Calculated properties

LDA gives beta-diniobium nitride (-3.6% (0001) biaxial strain) an energy difference ΔE with respect to the unstrained lattice of 53.81 meV atom⁻¹ and a ⟨σ_∥⟩ (tension positive) of -18.97 GPa.

MS2 predicts that Pt1 Si3 Ti4 in No. 6 has a density of electronic states g(E) within roughly 0.2 eV on either side of the Fermi level of 0.732 states/eV per atom.

PET-OMat-S (machine-learned potential) gives tetragonal SrZrO3 in I4/mcm a volume per atom of 14 Å³/atom. Experiment gives SrZrO3 (Pnma) a volume of 13.79 Å³/atom (diffraction).

PBEsol predicts that Al2 As1 Sb1 in No. 156 (-3% (0001) biaxial strain) has a strain along the (0001) plane normal of 1.552 %.